First-principles data

hybrid DFT (HSE06) predicts that monoclinic B2GaP3 [Cm, no. 8] has a theoretical largest gap near EF of 1.041 eV and a theoretical energy of the lowest unoccupied state relative to the highest occupied state of 1.041 eV.
As measured, Co3O6Te (R3) has a = 5.187, c = 13.802 Å (300 K, neutron powder diffraction). DFT-PBEsol predicts that rhombohedral Co3O6Te [R3, no. 146] (remark: not the ground state) has a lattice constant a of 5.120 angstrom and a unit-cell edge length c of 13.83 angstrom.
PET-OMAD-S (machine-learned potential) predicts that rhombohedral BiMg3Y4 [R-3m, no. 166] has a Hill-averaged shear modulus GH of 18.97 GPa, a Young's modulus (Voigt–Reuss–Hill average) of 50.00 GPa, a second-order elastic constant C11 of 84.49 GPa, a second-order elastic constant C12 of 31.41 GPa, a second-order elastic constant C13 of 19.98 GPa and a second-order elastic constant C33 of 101.0 GPa.
DFT (r2SCAN) gives a tetragonal Au2GaLaSn(100) slab [P4/nmm, no. 129] (film thickness 4.5 Å) a specific surface energy of 0.96 J m⁻².
AM05 predicts that a substitutional Cl impurity at the S site in orthorhombic CdMgSTe [I212121, no. 24] (sublattice concentration 1/8) (remark: doubtful: it includes the strain energy of another functional's geometry) has a ΔE_sub of 0.55 eV.
SevenNet-l3i5 (machine-learned potential) predicts that monoclinic BaCd3Pb2Sr2Te8 [C2/m, no. 12] has an incompressibility of 35 GPa.
DFT (r2SCAN) predicts that tetragonal Al4CaPo8Sr [P422, no. 89] has an effective mass of electrons of 0.25 m_e.
vdW-DF2 gives rhombohedral As2Au3H3La3P [R3, no. 146] an incompressibility of 56 GPa.
r2SCAN+SOC predicts that a substitutional Bi impurity at the Ta site in CuAl2-type NiTa2 (sublattice concentration 1/16) has a density of electronic states g(E) within roughly 0.4 eV on either side of the Fermi level of 0.809 states/eV per atom.
DFT (r2SCAN) predicts that GaAl2P2Sb [I-4m2] has a ΔEf of -0.44 eV per atom.
DFT (r2SCAN) predicts that a 2D sheet of rhombohedral C2MnO6 [R-3, no. 148] (1-layer) has a direction-averaged hole mass mh (harmonic mean) of 1.460 m_e and a maximum local spin moment of 2.699 μB.
PET-OMat-S (machine-learned potential) predicts that a substitutional P impurity at the S site (site 4 of 7) in monoclinic Ga4S7Sn [Pc, no. 7] (sublattice concentration 1/14) has a ΔE_sub of 1.70 eV.